Calculated properties

Within r2SCAN, Sr2ZrSnO6 [I4/m] is found to have an a-axis length of 5.742 Å, a unit-cell parameter c of 8.276 Å, a ρ of 5.856 g/cm3 and a nearest-neighbor distance averaged over all atoms of 2.174 Å.
SiGe [Cm] (at 3 GPa) was studied in HSEsol, where its calculated bandgap energy equals 0.37 eV. Experiment gives Si0.5Ge0.5 (alloy, amorphous) an optical gap of 1.43 eV (film, hydrogenated a-Si,Ge:H, about 50 at.% Ge, magnetron sputtered, Tauc plot).
CuF12FePt2 [P-1] was studied in PBEsol, where its ΔHf equals -1.52 eV/atom.
GeSn [P3m1] (-3.6% uniaxial strain along [0001]) was studied in PBEsol (remark: doubtful), where its E_strain equals 11.27 meV atom⁻¹.
Within PBEsol, BIr3Li3Zr2 [R3m] is found to have an electronic density of states near the Fermi level (within about 0.2 eV) of 0.585 states/eV per atom.
Within PBEsol, HfTaNb2C4 [P-6m2] (-2.25% uniaxial strain along [0001]) is found to have an electronic density of states near the Fermi level (within about 0.2 eV) of 0.317 states/eV per atom.
tetragonal strontium magnesium tungstate (-0.5% uniaxial strain along [001]) was studied in LDA, where its E_strain equals 0.234 meV atom⁻¹ and its uniaxial stress σ (positive in tension) equals -1.122 GPa.
Within PBEsol, CGe2Si2Sn [P3m1] (-1% biaxial strain in the (0001) plane) is found to have an E_strain of 2.650 meV atom⁻¹ and an average in-plane stress (tensile positive) of -2.229 GPa.
Within r2SCAN, InPd2Sr2 [C2/c] (+1.5% biaxial strain in the (100) plane) is found to have a maximum first-shell In–neighbour separation r_max of 2.787 Å and a strain perpendicular to the (100) plane of -1.475 %.
Within r2SCAN, magnesium monoxide [F-43m] is found to have an energy difference ΔE vs. the rock salt (B1) structure of 153.6 meV atom⁻¹.
Within vdW-DF, CdGe2MgP4 [I-4] is found to have a CBM effective mass of 0.15 mₑ.
Ba2O6PbZr [P4/mmm] (P4/mmm order with 33% unlike pairs) was studied in HSE06@PBE, where its calculated bandgap energy equals 1.29 eV.
Within PBEsol, TiAlN2 [P4/mmm] is found to have an average volume per atom of 8.9 Å³ per atom.
Within PBEsol, Al2Ru [I4/mmm] (+1% biaxial strain in the (001) plane) is found to have an a-axis length of 3.158 Å, a unit-cell parameter c of 8.363 Å, a ρ of 6.172 g/cm3, a nearest-neighbor distance averaged over all atoms of 2.604 Å, a distance from ruthenium to the closest atom in its first coordination shell of 2.604 Å and a maximum first-shell Ru–neighbour separation r_max of 3.158 Å. In experiments on unstrained Al2Ru (Fddd), the density is 6.206 g/cm³ (X-ray).
cadmium thiogermanate [Cc] was studied in PET-OMat-S+D3(BJ) (machine-learned potential), where its average volume per atom equals 23.3 Å³ per atom. As measured, it has a volume of 23.06 Å³/atom (293 K, diffraction).
A 2D form of HfSSe5Sn2 (+1% uniaxial strain along a shortest lattice vector) was studied in PBE, where its in-plane lateral strain equals -0.265 %.